DFT results

| crystal | symmetry | case | method | remark | result | expt. |
|---|---|---|---|---|---|---|
| V4Mn2Ir5Ru | I4/mmm | - | GGA-PBEsol | doubtful: the cell and its end members may not have kept one structure | energy relative to the composition-weighted average of V2MnRu3 and V2MnIr3 in their P4/mmm forms -1.090 meV/atom | - |
| Na2PbI4 | Cmmm | +2.4% (001) biaxial strain | r2SCAN meta-GGA | - | distance from Na to its farthest first-shell neighbor 3.336 angstrom; ε⊥ (normal to the (001) plane) -1.204 % | - |
| YAlO3 | Pnma | under 9 GPa pressure | GGA-PBEsol | - | atomic volume 9.7 Å3/atom | YAlO3 (P63/mmc) at ambient pressure: volume 12.34 Å³/atom (diffraction) |
| MoCuPt | I4mm | - | OFR2 | - | mean density of states in a window of roughly ±0.2 eV centred on EF 0.497 states/eV per atom; average band velocity magnitude at EF 4.976 10⁵ m/s | - |